compound  symmetry  case  functional  result  experiment
NbSe₄W  Pmn2₁, #31  2D sheet, 2-layer-thick film  PBE+D3(BJ)  density of states within about 0.2 eV of the Fermi level 0.390 states/eV per atom  -
corundum vanadium sesquioxide  -  (0001)-oriented surface, 4.7 Å thick  DFT-PBE  net moment 0.80 μB/atom  -
rock-salt zirconium carbide  -  -  DFT-PBE  lattice constant a 4.711 Å; density 6.559 g/cm³; mean distance to the nearest neighbour 2.355 Å; mean distance from C to its 6 nearest neighbours 2.355 Å  a = 4.7 Å, density 6.73 g/cm³ (cubic, 293 K)
C₂NZr₃  P3̄1m, #162  substitutional S on the C site (SC) (site 1 of 3), site fraction 1/12  DFT-r2SCAN  substitution energy -1.12 eV  -
Ga2AlPSb2  P3m1  -  PBEsol+D3  density of states within about 0.4 eV of the Fermi level 0.059 states/eV per atom  -
thortveitite-type cadmium pyrovanadate  -  (110)-oriented surface, 16.6 Å thick  DFT-r2SCAN  surface energy 0.54 J/m2  -
Pb₅Se₄Te  C2/m, #12  (100)-oriented surface, 12.6 Å thick  DFT-PBEsol  mean distance to the nearest neighbour 2.896 Å; distance between the film's outermost nuclei 11.18 Å; shortest distance between two atoms 2.807 Å  -
MoW  Pmm2, #25  (010)-oriented surface, 20.0 Å thick  DFT-r2SCAN  surface energy 3.28 J/m2  -